Simulation summary

Compound, Space group, System, Method, Remark, Calculated smallest direct gap [eV], experiment
ordered MgS0.5Te0.5, "P3m1, trigonal", (0001) in-plane biaxial strain of +2%, HSEsol, -, 2.499, -
cubic barium metatitanate, "Pm-3m, cubic", (001) in-plane biaxial strain of +2%, HSE03, -, 2.852, "unstrained BaTiO3 (Pm-3m): band gap 3.41 eV (thermal gap from high-temperature equilibrium conductivity (above 600 C), conductivity minimum vs PO2)"
CuBiSeCl2, "Cmcm, orthorhombic", -, HSE, -, 1.700, "CuBiSeCl2 (Pnma): band gap 1.33 eV (powder, 300 K, diffuse reflectance)"
K2As2SnS6, P-3, +1.5% uniaxial strain along [11-20], HSE03, -, 2.250, -
HfO2 (hafnium(IV) oxide), "P42/nmc, tetragonal", (001) in-plane biaxial strain of +2%, PBE0@PBE, -, 6.985, "unstrained HfO2 (monoclinic, P21/c): smallest direct gap 5.61 eV (powder, 300 K, diffuse reflectance)"
HfZrSi2O8, "I-4m2, tetragonal", (001) in-plane biaxial strain of +3%, SCAN, -, 5.326, -
Cd4S2SeTe, "Pm, monoclinic", -, r²SCAN, -, 0.710, -
WSSe, -, two-dimensional (2D) nanosheet, HSE, -, 2.127, -
Y3In4N7, "C2/m, monoclinic", -, GGA-PBE, -, 1.277, -
BaGa2As2, "P21/c, monoclinic", -, DFT-LDA, -, 1.256, -
CdSnO2, P4mm, at 1 GPa, HSE06@PBE, -, 1.530, -
TiSn3S5Se3, P3m1, -2.4% uniaxial strain along [1-100], DFT-LDA, doubtful: the gap is so narrow that the bands may be crossed or inverted, 0.170, -
Ag2MgHgAs2S6, "P1, triclinic", +1.5% uniaxial deformation along [100], HSE06+D3(BJ), -, 2.531, -
α-lithium metagallate, -, -, GGA-PBE, -, 3.994, "LiGaO2 (orthorhombic, Pna21): band gap 5.6 eV"
In2AlGaO6, "Cm, monoclinic", (001) in-plane biaxial strain of -0.75%, PBE0@PBE, -, 4.678, -
CsPbBr2I, "P4/mmm, tetragonal", (100) in-plane biaxial strain of -0.8%, PBE+D3, -, 1.326, -
GeZrO4, P-4m2, on the lattice of HfZrO4, GGA-PBE, -, 0.229, -
CdHg2Zn2S5, "Imm2, orthorhombic", -, HSE06@PBE, -, 1.538, -
ordered RbCl0.5Br0.5, "P4/mmm, tetragonal", -, GW (G₀W₀@PBE), -, 6.553, -
InAlO3, "R3c, rhombohedral", lattice fixed to that of GaAlO3, HSE, -, 4.482, -
hexagonal cadmium(II) telluride, -, "under uniaxial strain of -1.5% in the [0001] direction, other dimensions fixed", PBE+D3(BJ), -, 0.802, "CdTe (wurtzite, P63mc): band gap 1.53 eV (nanostructure, micro-photoluminescence)"
HfSSe, "P63mc, hexagonal", -, PBE+D3(BJ), -, 1.543, -
BN (boron nitride), "F-43m, cubic", -, GW (G₀W₀@LDA), -, 11.07, "BN (hexagonal (h-BN), P63/mmc): smallest direct gap 6.45 eV (film, doped, 300 K, photocurrent excitation spectroscopy)"
YSc3InN5, "R3m, rhombohedral", "(0001)-plane biaxial strain: +3.6%, cell clamped out of plane", WC, -, 1.419, -